Calculated properties

A-site-ordered perovskite SrCu<sub>3</sub>Ru<sub>4</sub>O<sub>12</sub> by r2SCAN meta-GGA => mean atomic volume 10.3 Å3/atom
Pd<sub>3</sub>Se<sub>4</sub> (#227) by r2SCAN+rVV10 => mean atomic volume 20.7 Å3/atom
Bi<sub>4</sub>GeTe<sub>7</sub> (#164) by r2SCAN+D4 => mean atomic volume 33.9 Å3/atom
Ba<sub>2</sub>ScIrO<sub>6</sub> (#225) by r2SCAN meta-GGA => mean atomic volume 13.5 Å3/atom
Al<sub>7</sub>V<sub>24</sub>BO<sub>72</sub> (#2) by r2SCAN meta-GGA => mean atomic volume 14.4 Å3/atom
LaNbO<sub>4</sub> (#14) by r2SCAN meta-GGA => mean atomic volume 14.3 Å3/atom; vs experiment: LaNbO4 (C2/c): volume = 13.95 Å³/atom (diffraction)
LiBiO<sub>2</sub> (#57) by r2SCAN meta-GGA => mean atomic volume 15.8 Å3/atom; vs experiment: LiBiO2 (Ibam): volume = 14.51 Å³/atom (diffraction)
PrMgGe (#129) by r2SCAN meta-GGA => mean atomic volume 24.1 Å3/atom
Pt<sub>5</sub>ZnAl<sub>2</sub> (#55) by r2SCAN meta-GGA => mean atomic volume 14.4 Å3/atom
Mg<sub>2</sub>InAsN<sub>4</sub> (#31) by HSE06 hybrid DFT => mean atomic volume 12.7 Å3/atom
clinokurchatovite CaMgB<sub>2</sub>O<sub>5</sub> by r2SCAN meta-GGA => mean atomic volume 10.2 Å3/atom; vs experiment: volume = 10.21 Å³/atom (diffraction)
Y<sub>5</sub>S<sub>4</sub> (#87) by DFT (PBEsol) => mean atomic volume 22.1 Å3/atom
Tb<sub>4</sub>CuS<sub>3</sub> (#166) by r2SCAN meta-GGA => mean atomic volume 21.8 Å3/atom
wurtz-kesterite Ag<sub>2</sub>ZnSiS<sub>4</sub> by HSE06 hybrid DFT => mean atomic volume 21.2 Å3/atom
BaPtSn<sub>3</sub> (#107) by r2SCAN+rVV10 => mean atomic volume 26.7 Å3/atom
LaTa(PO<sub>4</sub>)<sub>2</sub>(SO<sub>4</sub>) (#9) by HSE06 hybrid DFT => mean atomic volume 15.8 Å3/atom